Simulation summary

HSE gives In2MnZnF6 [Fm-3m] a lattice parameter a of 8.419 Å, a calculated density of 5.164 g/cm^3, a mean nearest-neighbour (NN) spacing of 2.257 Å, a shortest In–neighbor distance in the first coordination shell of 2.977 Å and a first-shell In bond distance (max.) of 2.977 Å.
r²SCAN gives L12 TiCo<sub>3</sub> [Pm-3m, #221] ((111) plane strained biaxially by -3.6%) (remark: doubtful) a lattice parameter a of 3.526 Å, a calculated density of 8.527 g/cm^3, a mean nearest-neighbour (NN) spacing of 2.444 Å, a shortest Ti–neighbor distance in the first coordination shell of 2.444 Å, a first-shell Ti bond distance (max.) of 2.542 Å and an out-of-plane strain normal to (111) of 2.093 %. In the lab, unstrained TiCo3 (Pm-3m) shows a = 3.614 Å (diffraction).
GGA-PBEsol gives MgCd2SeTe2 [Imm2] a lattice parameter a of 4.492 Å, a b-axis lattice constant of 4.487 Å, a unit-cell parameter c of 18.77 Å, a calculated density of 5.119 g/cm^3, a mean nearest-neighbour (NN) spacing of 2.706 Å and an average nearest-neighbor distance around Mg (CN = 4) of 2.688 Å.
r²SCAN predicts that AlBNP [P3m1, #156] (-2% uniaxial deformation along [1-100]) has a lattice parameter a of 3.114 Å, a unit-cell parameter c of 5.316 Å, a calculated density of 3.042 g/cm^3, a mean nearest-neighbour (NN) spacing of 1.762 Å, a shortest N–neighbor distance in the first coordination shell of 1.607 Å and a first-shell N bond distance (max.) of 1.607 Å.
r²SCAN predicts that La<sub>2</sub>Zn<sub>3</sub>Ge (lanthanum zinc germanide) [Pmm2, #25] has a lattice parameter a of 4.237 Å, a b-axis lattice constant of 4.334 Å, a unit-cell parameter c of 7.664 Å, a calculated density of 6.449 g/cm^3 and a mean nearest-neighbour (NN) spacing of 2.757 Å.
r²SCAN gives CdHg5Se2Te4 [Cm] (at 2 GPa) a lattice parameter a of 14.89 Å, a b-axis lattice constant of 4.502 Å, a unit-cell parameter c of 12.65 Å, a calculated density of 7.715 g/cm^3, a mean nearest-neighbour (NN) spacing of 2.707 Å and a shortest Se–neighbor distance in the first coordination shell of 2.631 Å.
r²SCAN+rVV10 gives SnSe [P3m1] a lattice parameter a of 3.921 Å, a unit-cell parameter c of 4.585 Å, a calculated density of 5.378 g/cm^3, a mean nearest-neighbour (NN) spacing of 2.744 Å, a shortest Sn–neighbor distance in the first coordination shell of 2.744 Å and a first-shell Sn bond distance (max.) of 2.744 Å. Experimentally, SnSe (orthorhombic distorted rock salt, Pnma) has a density of 6.18 g/cm³ (300 K).
r²SCAN predicts that ordered Na<sub>1.5</sub>Li<sub>0.5</sub>SrO<sub>2</sub> [Cm, #8] ((100) plane strained biaxially by +2%) has a lattice parameter a of 13.88 Å, a b-axis lattice constant of 3.727 Å, a unit-cell parameter c of 6.473 Å, a calculated density of 3.531 g/cm^3, a mean nearest-neighbour (NN) spacing of 2.284 Å and a shortest O–neighbor distance in the first coordination shell of 1.998 Å.
r²SCAN predicts that BaSe3 [P-421m] has a lattice parameter a of 7.357 Å, a unit-cell parameter c of 4.282 Å, a calculated density of 5.362 g/cm^3, a mean nearest-neighbour (NN) spacing of 2.630 Å, a shortest Ba–neighbor distance in the first coordination shell of 3.377 Å and a first-shell Ba bond distance (max.) of 4.282 Å. Measurements on it find a = 7.28, c = 4.25 Å (diffraction) and a density of 5.52 g/cm³ (BaS3 type, X-ray powder diffraction).
r²SCAN predicts that Ca2LaNbO6 [R3] (at 16 GPa) has a lattice parameter a of 5.651 Å, a unit-cell parameter c of 13.94 Å, a calculated density of 5.273 g/cm^3, a mean nearest-neighbour (NN) spacing of 2.049 Å, a shortest O–neighbor distance in the first coordination shell of 1.930 Å and a first-shell O bond distance (max.) of 2.305 Å.
HSE predicts that Tl<sub>2</sub>H<sub>2</sub>I<sub>3</sub>Br [Fmm2, #42] has a lattice parameter a of 8.580 Å, a b-axis lattice constant of 11.30 Å, a unit-cell parameter c of 11.31 Å, a calculated density of 5.279 g/cm^3, a mean nearest-neighbour (NN) spacing of 2.253 Å and a shortest H–neighbor distance in the first coordination shell of 1.522 Å.
r²SCAN predicts that RbK2ReO4 [I-4] (at 5 gigapascals) has a lattice parameter a of 6.203 Å, a unit-cell parameter c of 7.108 Å, a calculated density of 5.026 g/cm^3, a mean nearest-neighbour (NN) spacing of 2.129 Å, a shortest K–neighbor distance in the first coordination shell of 2.609 Å and a first-shell K bond distance (max.) of 2.618 Å.
r²SCAN gives RbK2LaCl6 [R3] (+1.5% uniaxial strain along [0001]) a lattice parameter a of 7.801 Å, a calculated density of 2.358 g/cm^3, a mean nearest-neighbour (NN) spacing of 2.911 Å, a shortest Cl–neighbor distance in the first coordination shell of 2.806 Å, a first-shell Cl bond distance (max.) of 3.225 Å and an average transverse strain of -0.441 %.
GGA-PBEsol gives the Zn-Al compound Zn<sub>7</sub>Al [P-6m2, #187] a lattice parameter a of 5.222 Å, a unit-cell parameter c of 4.955 Å, a calculated density of 6.877 g/cm^3 and a mean nearest-neighbour (NN) spacing of 2.610 Å.
r²SCAN gives Ca<sub>2</sub>RhAgN (calcium rhodium silver nitride) [P4/mmm, #123] a lattice parameter a of 5.028 Å, a unit-cell parameter c of 3.788 Å, a calculated density of 5.288 g/cm^3 and a mean nearest-neighbour (NN) spacing of 2.393 Å.
r²SCAN gives LaNi<sub>2</sub>P<sub>2</sub> (lanthanum nickel phosphide) [I4/mmm, #139] ((001) plane strained biaxially by -1%) a lattice parameter a of 3.951 Å, a unit-cell parameter c of 10.26 Å, a calculated density of 6.598 g/cm^3, a mean nearest-neighbour (NN) spacing of 2.439 Å, a shortest La–neighbor distance in the first coordination shell of 3.156 Å and a first-shell La bond distance (max.) of 3.238 Å. In experiments on unstrained LaNi2P2 (I4/mmm), a = 4.014, c = 9.647 Å (room-temperature powder XRD).